According to r2SCAN meta-GGA, MgRh2Ge (space group Fm-3m) has a DOS at EF of 0.27 per eV per atom.

According to r2SCAN meta-GGA, B2 Mn3 Nb1 (space group #191) has an imaginary dielectric function ε2 (interband only) at 0.5 eV of 63, an imaginary dielectric function ε2 (interband only) at 0.75 eV of 48, an imaginary dielectric function ε2 (interband only) at 1 eV of 33, an imaginary dielectric function ε2 (interband only) at 1.25 eV of 28, an imaginary dielectric function ε2 (interband only) at 1.5 eV of 25 and an imaginary dielectric function ε2 (interband only) at 2 eV of 23.

At the r²SCAN+rVV10 shifted to the HSE06 gap level, C22H12Cl2 (space group #14) shows a n∞ of 2.27, an ε_inf of 5.17, a refractive index at 589 nm of 2.24, a long-wavelength Δn of 0.229, a refractive-index anisotropy at 589 nm of 1.162 and a lowest photon energy with direct absorption coefficient α_dir ≥ 1 μm⁻¹ of 1.06 eV.

According to r2SCAN meta-GGA, Mg6 Rh1 Sn2 (space group #189) has a PDOS(EF) of rhodium 4d orbitals per eV per atom of Rh of 0.32, a PDOS(EF) of tin 5s orbitals per eV per atom of Sn of 0.037 and a PDOS(EF) of tin 5p orbitals per eV per atom of Sn of 0.67.

According to r²SCAN+U, C1 Ni1 O3 (space group #167) has an average volume per atom of 9.0 Å³ per atom. Experimentally, it has a volume of 8.98 Å³/atom (diffraction).

According to r2SCAN meta-GGA, B2 Co2 Rh1 Y1 (space group #65) has a 44 component of the elastic stiffness tensor in Voigt notation of 130 GPa, a 55 component of the elastic stiffness tensor in Voigt notation of 138 GPa and a 66 component of the elastic stiffness tensor in Voigt notation of 140 GPa.

At the r²SCAN+rVV10 level, Au1 Ba2 P3 (space group #14) shows a me*[010] of 0.47 m0, an effective mass of electrons at an angle of 10° to [10−1] of 1.2 m0 and an effective mass of electrons at an angle of 27° to [101] of 1.3 m0.

At the r2SCAN meta-GGA level, Ge1 Ru2 Y2 (space group #15) shows a DOS at EF of 0.21 per eV per atom.

At the r2SCAN meta-GGA level, Zr3Ru2RhGa3 (space group P-62m) shows a reflectance dip wavelength of 690 nm and a dip reflectance of 44 %.

According to r2SCAN meta-GGA, Ga2 V2 Zr1 (space group #139) has a Zr 4d electron count per atom (filled states) of 3.1, a Zr 4d-band center vs. EF (occupied states) of -1.85 eV, a V 3d electron count per atom (filled states) of 3.9, a V 3d-band center vs. EF (occupied states) of -1.45 eV, a Ga 4s electron count per atom (filled states) of 1.1 and a Ga 4s-band center vs. EF (occupied states) of -7.06 eV.

According to r2SCAN meta-GGA, the 155Gd Mössbauer spectrum of Al1 Gd1 O3 (space group #74) has a Gd Mössbauer isomer shift with respect to a source in SmPd3 of 0.58 mm/s, a quadrupolar coupling constant at the Gd nucleus of -5.87 mm/s, an EFG Vzz (Gd) of -13.3 ×10²¹ V/m² and an asymmetry parameter of the electric field gradient at Gd of 0.60.

At the r²SCAN+rVV10 level, Ag1 F1 O3 S1 (space group #12) shows a mean Ag Bader volume of 20.2 Å^3, a mean S Bader volume of 3.6 Å^3, a mean O Bader volume of 14.9 Å^3 and a mean F Bader volume of 13.1 Å^3.

According to r2SCAN meta-GGA, LiCeAgSe3 (space group P21/m) has a magnetic moment per atom of 0.00 μB per atom.

According to r2SCAN meta-GGA, Rh6IrCu (space group P4/mmm) has an EFG Vzz (Cu) of 1.61 ×10²¹ V/m², an asymmetry parameter of the electric field gradient at Cu of 0.00, an abs(CQ) for Cu of 8.56 MHz and a highest ν_NQR(Cu) of 4.28 MHz.

At the r2SCAN meta-GGA level, Ga3 Pt2 (space group #164) shows a CIE L* of 76, a CIELAB a* of -4, a colour coordinate b* of -1 and a C* of 4.

According to r²SCAN+rVV10, Sr3Ac2UP6 (space group C2/m) has a me* of 14.00 m0.

According to r2SCAN meta-GGA, As1 Li2 Na1 S4 (space group #31) has a formation energy relative to the convex hull of 11 meV/atom, an E_coh per atom of 3.31 eV/atom and a density of 2.29 g cm⁻³.

According to r2SCAN meta-GGA, Co2 Hf8 Pt1 (space group #12) has a CIE L* of 77, a CIELAB a* of 2, a colour coordinate b* of 1 and a C* of 2.

At the HSE06 hybrid DFT level, C8H8F4I2N2 (space group #14) shows a calculated band gap of 4.88 eV.

According to r2SCAN meta-GGA, Co12 Dy2 P7 (space group #174) has a plasma frequency of 1.42 eV, a √⟨v_F²⟩ of 1.67 ×10⁵ m/s, a resistivity–mean free path product (ρλ) of 47.3 ×10⁻¹⁶ Ω m², a lowest plasma frequency ωp of 1.37 eV, a largest principal plasma frequency of 1.50 eV and a resistivity–mean free path product along the best axis of 40.4 ×10⁻¹⁶ Ω m².

At the HSE06 hybrid DFT level, KCdCoCl5 (space group C2/c) shows a calculated smallest valence-to-conduction band separation at the same k-point of 4.59 eV.

According to r²SCAN+rVV10, AgAlGeSe4 (space group I-4) has a formation energy relative to the convex hull of 3 meV/atom, an E_coh per atom of 3.64 eV/atom and a density of 4.88 g cm⁻³.

According to r2SCAN meta-GGA, Co1 Ni5 (space group #12) has a G-modulus of 107 GPa, a Young's modulus E of 277 GPa, a Poisson ratio of 0.29, a density of 9.25 g cm⁻³, a bulk modulus under hydrostatic loading of 221 GPa and an elastic anisotropy index Aᵁ of 0.98.

At the r²SCAN+rVV10 level, Cr1 Ge1 S3 (space group #148) shows a mh* (ab plane) of 8.3 m0 and a c-axis hole effective mass of 6.3 m0.

According to r2SCAN meta-GGA, Al1 C1 N1 Zr3 (space group #164) has a formation enthalpy of -1.14 eV/atom.

At the r2SCAN meta-GGA level, Cr1 Li2 Pa1 Se4 (space group #10) shows a minimum Cr–Se interatomic distance of 2.64 Å, a minimum Li–Se interatomic distance of 2.71 Å and a minimum Pa–Se interatomic distance of 2.84 Å.

According to r²SCAN+rVV10, Nb2WTe6 (space group C2/m) has a 11 component of the elastic stiffness tensor in Voigt notation of 50.9 GPa, a 12 component of the elastic stiffness tensor in Voigt notation of 14.9 GPa, a 13 component of the elastic stiffness tensor in Voigt notation of 38.0 GPa, a 22 component of the elastic stiffness tensor in Voigt notation of 117 GPa, a 23 component of the elastic stiffness tensor in Voigt notation of 23.9 GPa and a 33 component of the elastic stiffness tensor in Voigt notation of 69.8 GPa.

At the r2SCAN meta-GGA level, F4 Li1 Ru1 (space group #14) shows a me*[010] of 14 m0, an effective electron mass at 8° to the c direction of 20 m0 and an effective mass of electrons at an angle of 8° to the normal of the (100) plane of 32 m0.

At the r2SCAN meta-GGA level, Sc2NiS (space group Cmcm) shows a DOS at EF of 0.79 per eV per atom.

At the r2SCAN meta-GGA level, RbThBS4 (space group P21/m) shows an effective mass of holes in the b direction of 0.29 m0, a hole effective mass along a of 3.0 m0 and a hole effective mass perpendicular to the ab plane of 30 m0.

At the r2SCAN meta-GGA level, LaZrIn2 (space group P4/mmm) shows a formation enthalpy of -0.48 eV/atom.

At the r²SCAN+U level, Na6Co(SO4)4·4H2O (space group P-1) shows a formation energy relative to the convex hull of 0.0 meV/atom and a density of 2.61 g cm⁻³.